Sr2InTaO6 (Fm-3m) was studied in HSE06, where its calculated electronic band gap equals 6.0 eV. Measurements on Sr2InTaO6 (P21/c) find a band gap of 3.84 eV (powder, diffuse reflectance). Within HSE06, trigonal AlSiCN (No. 156) is found to have a calculated electronic band gap of 1.5 eV. Within GGA-PBE, monoclinic Rb4KMnS4 (No. 15) is found to have a calculated electronic band gap of 0.4 eV. Li2IrSn (F-43m) was studied in GGA-PBE, where its calculated electronic band gap equals 0.0 eV. triclinic Ba3Y2Fe3O12 (No. 1) was studied in r2SCAN+U, where its calculated electronic band gap equals 1.1 eV. Within HSE06, triclinic Gd2Cl7 (No. 1) is found to have a calculated electronic band gap of 2.2 eV. VO2 (I4/m) was studied in r2SCAN+U, where its calculated electronic band gap equals 0.8 eV. Experiment gives VO2 (phase not stated) a band gap of 0.6 eV (insulating phase). monoclinic TaSiICl7 (No. 6) was studied in r2SCAN+rVV10, where its calculated electronic band gap equals 1.6 eV. Within r²SCAN, trigonal Ba2Sr2Ru2O9 (No. 150) is found to have a calculated electronic band gap of 1.3 eV. Within r²SCAN, tetragonal Tc2Al (No. 139) is found to have a calculated electronic band gap of 0.0 eV. Within r2SCAN+U, monoclinic Cs2V4O11 (No. 12) (spin polarisation off) is found to have a calculated electronic band gap of 2.8 eV. CeScO3 (Pnma) was studied in r2SCAN+U, where its calculated electronic band gap equals 1.9 eV. When it is measured, the band gap is 2.91 eV.